Simulation summary

optB86b-vdW predicts that a cobalt dopant on a nickel site (Co_Ni) (next to 3 In, 2 Ni and 3 Sb) in Ni₃In₂Sb₂ (Cm, No. 8) (16.7% Co) has a D(E) averaged from about 0.4 eV below to about 0.4 eV above E_F of 0.554 states/eV per atom.

WC predicts that the (112̄0) 3R-CaSi₂ surface (R3̄m, No. 166) (9.5 Å film) (remark: doubtful: it includes the strain energy of another functional's geometry) has an E_surf of 1.16 J m⁻².

PBE predicts that ordered Sc₀.₈In₀.₂N (C2/m, No. 12) has a hole conductivity effective mass (directional harmonic mean) of 0.530 mₑ.

PBE gives a neutral vacant tellurium site (Va_Te) (next to 3 Cd and 1 Hg) in Cd₂HgSeTe₂ (P3m1, No. 156) (24-atom cell, from the pure elements) an E_form of 1.34 eV.

SevenNet-0 (machine-learned potential) predicts that SnSi₄C₃Ge₂ (R3m, No. 160) has a mean atomic volume of 15.4 Å^3/atom.

r²SCAN gives a neutral O interstitial in PdHf2 (Fm-3m) (24-atom cell) a largest displacement magnitude among host-lattice atoms of 0.141 angstrom.

LDA gives the (001) surface of V3Si4As2 (C222) (19.3 Å film) a D(E) averaged from about 0.2 eV below to about 0.2 eV above E_F of 0.514 states/eV per atom.

rSCAN predicts that B1 PbS has a mean atomic volume of 26.4 Å^3/atom. As measured, PbS (Fm-3m) has a volume of 25.98 Å³/atom (200 K, diffraction).

PBE predicts that a nanosheet of BaCaBi₂S₄F₂ (remark: doubtful: the cell and its end members may not have kept one structure) has a mixing energy relative to isostructural CaBiS₂F and BaBiS₂F sheets of 12.18 meV atom⁻¹.

vdW-DF-C09 predicts that the (112̄0) TiSiC₂ surface (P3m1, No. 156) (8.0 Å film) has a VBM depth below vacuum of 3.96 eV.

PBEsol+D3 predicts that a neutral Te vacancy (6-fold site) in a sheet of Sb4S3SeTe2 (20-atom cell) (remark: doubtful) has a net spin magnetic moment per cell of 0.187 μ_B and a maximum local spin moment of 0.036 μ_B.

PW91 gives scheelite-type AgTcO₄ a ΔH_f of -1.27 eV/atom.

r²SCAN gives B20 AuBe a D(E) averaged from about 0.4 eV below to about 0.4 eV above E_F of 0.209 states/eV per atom.

MS2 gives a fluorine dopant on a hydrogen site (F_H) (14-fold site) in La₂H₅ (I4₁/amd, No. 141) (5% F) a D(E) averaged from about 0.4 eV below to about 0.4 eV above E_F of 0.161 states/eV per atom.

r2SCAN+rVV10 predicts that neutral antisite zirconium on the nickel sublattice (Zr_Ni) in D019 ZrNi₃ (P6₃/mmc, No. 194) (24-atom cell) has a D(E) averaged from about 0.4 eV below to about 0.4 eV above E_F of 0.504 states/eV per atom.

PBEsol gives a sheet of ScFeCl6 a maximum local spin moment of 3.816 μ_B.

PBEsol predicts that FeB-type MnB (Pnma, No. 62) has a D_calc of 6.765 g/cm³, a mean NN distance of 1.968 angstrom, a unit-cell edge length a of 5.360 angstrom, a lattice parameter b of 2.961 angstrom, a length of lattice vector c of 4.067 angstrom and an average distance between Mn and its 7 nearest neighbours of 2.153 angstrom. When it is measured, the density is 6.2 g/cm³ (288 K) and a = 5.539, b = 2.962, c = 4.127 Å (single crystal, 295 K, single-crystal X-ray diffraction, on the paper's own axes).

PBEsol gives SiGe₃N₄O₂ (P1, No. 1) a unit-cell edge length a of 5.057 angstrom, a lattice parameter b of 5.431 angstrom and a length of lattice vector c of 5.437 angstrom.

r²SCAN predicts that In substituting for Ca in anhydrite (CaSO4) (Cmcm) (1 in 8) has a ΔE_sub of 6.35 eV.

PBE predicts that a thin (0001)-oriented layer of Ga₂O₃ (about 9 Å thick, with In for the outermost Ga) has an electron affinity of 3.64 eV.

PBEsol predicts that the (112̄0) hexagonal NbB₂ surface (10.8 Å film) has an E_surf of 2.96 J m⁻².

r²SCAN predicts that Pd₃P₂S₈ (P3̄m1, No. 164) has a conduction-band effective mass of 1.12 mₑ.

PBE gives IrNiSi₂ (Pmc2₁, No. 26) a D(E) averaged from about 0.2 eV below to about 0.2 eV above E_F of 0.338 states/eV per atom.

PBEsol predicts that Sn3Ge3SeS2Te3 (Cm) has a ΔH_f of -0.26 eV/atom.